Experiment gives Bi4Si3O12 (I-43d) a = 10.27 Å (eulytite). Calculations on Bi4Si3O12 [I-43d] with r2SCAN+D4 yield an a-axis length of 10.262 Å.

As measured, LaSe (Fm-3m) has a = 6.067 Å (NaCl type (B1), powder, synchrotron x-ray diffraction). With BEEF-vdW, we obtain for rock-salt LaSe [Fm-3m] an a-axis length of 6.139 Å.

Measurements on Sb (R-3m) find a = 4.3, c = 11.252 Å (A7, alpha-arsenic type). With AM05, we obtain for rhombohedral antimony [R-3m, No. 166] an a-axis length of 4.326 Å and a unit-cell edge length c of 11.132 Å.

As measured, Ba2NiWO6 (Fm-3m) has a = 8.067 Å (powder XRD). With RPBE, we obtain for double perovskite barium nickel tungstate an a-axis length of 8.221 Å.

As measured, CaCl2 (Pnnm) has a = 6.261, b = 6.429, c = 4.167 Å (298 K, X-ray powder diffraction, on the paper's own axes). Calculations on orthorhombic CaCl2 [Pnnm] with GGA-PBE yield an a-axis length of 6.417 Å, a cell length b of 6.487 Å and a unit-cell edge length c of 4.191 Å.

As measured, K2Cd(CN)4 (Fd-3m) has a = 12.87 Å (H1_1 (spinel type), diffraction). Calculations on cyanospinel potassium tetracyanocadmate with revPBE yield an a-axis length of 13.356 Å.

When Pd2ZrIn (Fm-3m) is measured, a = 6.553 Å (polycrystal, powder X-ray diffraction). With RPBE, we obtain for L21 Pd2ZrIn an a-axis length of 6.682 Å.

When BaSm2ZnO5 (Pnma) is measured, a = 7.204, b = 12.588, c = 5.812 Å (orthorhombic green phase (BaY2CuO5 type), (Pbnm setting, x-ray powder Rietveld refinement, on the paper's own axes). Calculations on orthorhombic BaSm2ZnO5 [Pnma, No. 62] with PBE0 yield an a-axis length of 12.548 Å, a cell length b of 5.798 Å and a unit-cell edge length c of 7.216 Å.

Experimentally, ScIr (Pm-3m) has a = 3.206 Å (diffraction). Calculations on CsCl-type ScIr with SCAN yield an a-axis length of 3.196 Å.

When UB4 (P4/mbm) is measured, a = 7.07, c = 3.97 Å (tetragonal). With HSE, we obtain for UB4 [P4/mbm] an a-axis length of 7.098 Å and a unit-cell edge length c of 4.005 Å.

As measured, Be2SiO4 (R-3) has a = 12.472, c = 8.252 Å (phenacite, 298 K, X-ray diffraction). Calculations on phenacite (beryllium silicate) with vdW-DF2 yield an a-axis length of 12.661 Å and a unit-cell edge length c of 8.393 Å.

Experimentally, OsSe2 (Pa-3) has a = 5.94 Å (C2 (pyrite type), diffraction). With vdW-DF3-opt2, we obtain for pyrite-type osmium diselenide an a-axis length of 5.988 Å.

Experiment gives Ba2YCu4O8 (Cmmm) a = 3.842, c = 27.235 Å (orthorhombic Y124, Ammm, ceramic, Ammm setting, X-ray diffraction, on the paper's own axes). Calculations on Y-124 (Y-124) with r2SCAN0 yield an a-axis length of 3.837 Å, a cell length b of 27.291 Å and a unit-cell edge length c of 3.847 Å.

Measurements on Tm (P63/mmc) find a = 3.538, c = 5.554 Å (α, 298 K). With HSEsol, we obtain for hexagonal close-packed thulium an a-axis length of 3.510 Å and a unit-cell edge length c of 5.629 Å.

When SrIn2O4 (Pnma) is measured, a = 9.809, b = 3.265, c = 11.449 Å (diffraction, on the paper's own axes). With LDA, we obtain for SrIn2O4 [Pnma] an a-axis length of 9.693 Å, a cell length b of 3.243 Å and a unit-cell edge length c of 11.383 Å.

Experiment gives CsH2PO4 (P21/m) a = 7.907, b = 6.388, c = 4.888 Å (monoclinic, paraelectric room-temperature phase, 300 K, powder X-ray diffraction, on the paper's own axes). Calculations on monoclinic cesium dihydrogen phosphate [P2_1/m, No. 11] with r2SCAN+D4 yield an a-axis length of 4.899 Å, a cell length b of 6.251 Å, a unit-cell edge length c of 7.815 Å and a β of 107.99 degrees.

Calculations on orthorhombic PrPt [Pnma, No. 62] with RPBE yield an a-axis length of 7.516 Å, a cell length b of 4.674 Å and a unit-cell edge length c of 5.837 Å.

In experiments on GaF3 (R-3c), a = 5.012, c = 12.99 Å (293 K, diffraction). With vdW-DF-cx, we obtain for α-gallium fluoride an a-axis length of 4.931 Å and a unit-cell edge length c of 13.230 Å.

Measurements on SrAl2O4 (P21) find a = 8.447, b = 8.816, c = 5.163 Å (diffraction, on the paper's own axes). With r2SCAN+D3, we obtain for monoclinic strontium aluminate an a-axis length of 5.151 Å, a cell length b of 8.770 Å, a unit-cell edge length c of 8.398 Å and a β of 93.51 degrees.

Experimentally, Pb5(PO4)3Cl (P63/m) has a = 9.99, c = 7.34 Å (apatite). Calculations on Pb5(PO4)3Cl [P63/m] with HSEsol yield an a-axis length of 9.962 Å and a unit-cell edge length c of 7.250 Å.

With GGA-PBEsol, we obtain for triclinic TlInP2Se6 [P-1, No. 2] an a-axis length of 6.433 Å, a cell length b of 7.583 Å, a unit-cell edge length c of 12.056 Å, a unit-cell parameter α of 100.69 degrees, a β of 93.68 degrees and a unit-cell parameter γ of 113.30 degrees.

Experiment gives BaSO4 (Pnma) a = 8.879, b = 5.454, c = 7.154 Å (diffraction, on the paper's own axes). With SCAN, we obtain for barite (barium sulfate) an a-axis length of 8.882 Å, a cell length b of 5.445 Å and a unit-cell edge length c of 7.156 Å.

Calculations on monoclinic K3SmAs2S8 [C2/c, No. 15] with GGA-PBEsol yield an a-axis length of 10.323 Å, a cell length b of 18.838 Å, a unit-cell edge length c of 8.885 Å and a β of 117.47 degrees.

As measured, Mn2O3 (Pbca) has a = 9.412, b = 9.418, c = 9.423 Å (diffraction, on the paper's own axes). With HSE, we obtain for orthorhombic manganese(III) oxide [Pbca, No. 61] an a-axis length of 9.410 Å, a cell length b of 9.462 Å and a unit-cell edge length c of 9.366 Å.